Task: estimate the GW (G0W0 from HSE06) result for 2H-silicon carbide (-1.2% strain applied along the [1-100] axis).
Answer: calculated band gap Eg 3.41 eV
In the lab, unstrained SiC (2H, P63mc) shows a band gap of 3.2 eV.

Q: What does HSE06 give for ordered Ge0.5SiSn0.5C in No. 156 (applied [1-100]–[11-20] shear of +1.8%)?
A: The calculated band gap Eg is 0.00 eV.

Q: What does HSE06 give for In3AlAsP3 in Pmm2?
A: The calculated band gap Eg is 1.68 eV.

Q: What does AM05 give for scandium digermanide in No. 63 (+2% (001) biaxial strain, out-of-plane dimension fixed)?
A: The calculated band gap Eg is 0.00 eV.
When unstrained ScGe2 (Cmcm) is measured, the band gap is 0 eV (a metal, no gap).

Task: estimate the HSE03 result for MgZn5S2Se4 in No. 8 (-1% strain applied along the [001] axis).
Answer: calculated band gap Eg 2.57 eV

Task: estimate the HSE06 result for Sr4La2AlInO2 in I4/mmm.
Answer: calculated band gap Eg 0.00 eV

Task: estimate the HSE12 result for brookite TiO2 in Pbca.
Answer: calculated band gap Eg 4.38 eV
Experimentally, it has a band gap of 3.2 eV (brookite, approximate).

Task: estimate the HSE06 result for NbCoGa2 in No. 123.
Answer: calculated band gap Eg 0.00 eV

Task: estimate the HSE06 result for GeSi5C2 in Pmm2 (+1.2% uniaxial strain along [100]) (remark: doubtful).
Answer: calculated band gap Eg 0.28 eV

Task: estimate the HSE06 result for BaNiPF in No. 129 (under biaxial strain of -1.6% in the (001) plane).
Answer: calculated band gap Eg 0.00 eV

Task: estimate the HSE06 result for In4GeS3 in No. 139 (+1% strain applied along the [100] axis).
Answer: calculated band gap Eg 0.00 eV

Q: What does TASK give for ZnTl2Se4 in No. 82?
A: The calculated band gap Eg is 1.04 eV.